DFT results

According to DFT (PBEsol), ErCoSi<sub>2</sub> (erbium cobalt silicide) [Cmcm] has a magnetization M of 0.66 μ_B/atom.
At the DFT (PBEsol) level, the (101) surface plane of intermetallic BaSr<sub>4</sub>Zn [P4/mmm] (11.6 Å thick) shows a density of states within about 0.2 eV of the Fermi energy of 1.415 states/eV per atom.
According to DD-RSH-CAM, PNF<sub>2</sub> [Cmc2<sub>1</sub>] has a computed E<sub>g</sub> of 10.67 eV.
According to PET-OMAD-S (machine-learned potential), a neutral Mo-on-P antisite in MoP [P63/mmc] (under +1% of biaxial strain in the (0001) plane, 36-atom cell, P-rich) has an E<sub>f</sub> of 5.89 eV.
At the HSE06 hybrid DFT level, intermetallic Be<sub>2</sub>Ru [P6<sub>3</sub>/mmc] shows a density of states within about 0.4 eV of the Fermi energy of 0.469 states/eV per atom.
According to r2SCAN meta-GGA, sodium substituting for strontium in intermetallic SrPt<sub>4</sub>Ga<sub>2</sub>Al [R-3m] (1-in-4 replacement) has a density of states within about 0.4 eV of the Fermi energy of 0.348 states/eV per atom.
At the DFT-LDA level, a free-standing 2D crystal of Mg<sub>2</sub>NiBr<sub>6</sub> (magnesium nickel bromide) [C2/m] (1-layer slab) shows a highest spin moment of any atom of 1.334 μ_B.
As measured, SnSe (orthorhombic (GeS-type, Pnma)) has an electron affinity of 4.03 eV ((100) face, photoemission plus optical absorption). According to mBEEF, the (110) surface plane of SnSe (tin selenide) [I4/m] (12.1 Å thick) has an electron affinity (EA) of 3.94 eV.
According to DFT (PBEsol), a neutral vacant cobalt site (next to 5 Co, 4 Mn and 3 Ni) in intermetallic Mn<sub>2</sub>Fe<sub>3</sub>Co<sub>4</sub>Ni<sub>3</sub> [Cm] (supercell size: 36 atoms) (remark: doubtful) has an average outward relaxation of the first-neighbor shell around the defect of -0.018 Å and a maximum host-atom displacement of 0.061 Å.
At the r²SCAN+D3(BJ) level, Al<sub>2</sub>SnI<sub>2</sub>Br<sub>4</sub> [P1] shows an average electron effective mass of 1.02 m₀.
At the r2SCAN meta-GGA level, YTeO [Cmce] shows a mean atomic volume of 20.8 Å3/atom.
According to DFT (PBEsol), the (11-20) surface plane of intermetallic FeCo<sub>3</sub>Ni<sub>4</sub> [R3m] (3.7 Å thick) has a mean nearest-neighbor separation of 2.318 Å, a vertical distance between the film's topmost and bottommost nuclei of 2.363 Å and a shortest interatomic distance of 2.219 Å.
At the DFT (PBEsol) level, intermetallic Fe<sub>5</sub>MnCoNi<sub>5</sub> [Cm] shows a crystallographic density D<sub>x</sub> of 8.751 g/cm^3, a mean nearest-neighbor separation of 2.453 Å, a unit-cell edge length a of 10.54 Å, a b lattice parameter of 3.509 Å, a lattice constant c of 7.832 Å and a β (conventional cell) of 115.9 °.
According to HSE06 hybrid DFT, the (010) surface plane of intermetallic Ce<sub>2</sub>Ru<sub>2</sub>Al [Cmce] (9.9 Å thick) has a density of states within about 0.2 eV of the Fermi energy of 0.772 states/eV per atom.
According to rev-vdW-DF2, the (110) surface plane of intermetallic La<sub>3</sub>Cu<sub>2</sub>Zn [P4/mmm] (10.3 Å thick) has a density of states within about 0.2 eV of the Fermi energy of 1.130 states/eV per atom.
According to vdW-DF-cx, substitutional beryllium in hcp Ru [P6<sub>3</sub>/mmc] (1-in-36 replacement) has a density of states within about 0.4 eV of the Fermi energy of 0.842 states/eV per atom.
At the r2SCAN meta-GGA level, PtCuZn3 [C2/c] shows a unit-cell edge length a of 4.573 Å, a b lattice parameter of 13.55 Å, a lattice constant c of 4.561 Å, a crystallographic density D<sub>x</sub> of 11.20 g/cm^3, a mean nearest-neighbor separation of 2.643 Å and a β (conventional cell) of 107.3 °.
At the r2SCAN meta-GGA level, Zn substituting for Ga in K2LiGaAs2 [Cmce] (1 in 4) (remark: doubtful) shows a total magnetization of the cell of 0.482 μ_B and a highest spin moment of any atom of 0.043 μ_B.
At the HSE06 hybrid DFT level, the (100) surface plane of intermetallic CoAl<sub>3</sub> [P4<sub>2</sub>/mnm] (15.5 Å thick) shows an electron work function of 4.38 eV.
At the r2SCAN meta-GGA level, intermetallic TiPd<sub>14</sub>Sn [P4/mmm] shows a density of states within about 0.4 eV of the Fermi energy of 0.932 states/eV per atom.
At the TASK level, a free-standing 2D crystal of SbSeCl [R-3m] (1-layer slab) shows an average electron effective mass of 0.23 m₀.
According to r²SCAN+SOC, intermetallic TaRhAl<sub>2</sub> [P4/mmm] has an enthalpy of formation of -0.72 eV per atom.
At the r2SCAN meta-GGA level, Hg substituting for Ga (9-fold site) in SrPt6Ga4 [P-6m2] (1 in 12) shows a unit-cell edge length a of 7.370 Å, a lattice constant c of 3.991 Å, an average nearest-neighbor distance at the 9-coordinate dopant site of 2.741 Å and a lattice volume change on a per-atom basis of 1.979 %.
At the HSE06 hybrid DFT level, magnesium substituting for tungsten in WV<sub>2</sub>O<sub>6</sub> (tungsten vanadium oxide) [P4<sub>2</sub>/mnm] (1-in-4 replacement) shows a total magnetization of the cell of 12 μ_B and a highest spin moment of any atom of 1.600 μ_B.
According to HSE06 hybrid DFT, Ti substituting for Zr in ZrRuRhGa [F-43m] (1 in 8) has a density of states within about 0.4 eV of the Fermi energy of 0.083 states/eV per atom.
At the rVV10 level, a free-standing 2D crystal of Cu<sub>2</sub>SnCl<sub>6</sub> (copper tin chloride) [R3] (4-layer) shows a cleavage energy of 0.31 J/m2.
At the vdW-DF-cx level, ScSbSe<sub>3</sub> [P2<sub>1</sub>/m] shows a harmonic mean of the directional hole effective masses of 0.696 m₀.
At the HSE06 hybrid DFT level, chlorine substituting for oxygen (site 3 of 3) in Sc<sub>3</sub>NO<sub>3</sub> [P2<sub>1</sub>/m] (1-in-12 replacement) (remark: doubtful: it includes the strain energy of another functional's geometry) shows a ΔE<sub>sub</sub> of 5.03 eV.
According to v2-sregTM, Y substituting for Dy in DyNi2P2 [I4/mmm] (1 in 5) has a density of states within about 0.4 eV of the Fermi energy of 0.934 states/eV per atom, a DOS spin polarization near E<sub>F</sub> of -58.09 %, a total magnetization of the cell of 18.17 μ_B and a highest spin moment of any atom of 4.542 μ_B.
At the DFT (PBEsol) level, intermetallic YbPdIr [Imma] (remark: doubtful: two programs disagree under PBEsol) shows a mean atomic volume of 17.6 Å3/atom.
At the PET-OMat-S (machine-learned potential) level, the (110) surface of TiNbV [P4/nmm] (4.5 Å film) shows a surface energy γ of 1.86 J/m2.
According to r2SCAN meta-GGA, intermetallic BaPtGa<sub>2</sub> [R-3m] has a density of states within about 0.2 eV of the Fermi energy of 0.750 states/eV per atom and a mean Fermi velocity ⟨v<sub>F</sub>⟩ of 4.641 10⁵ m/s.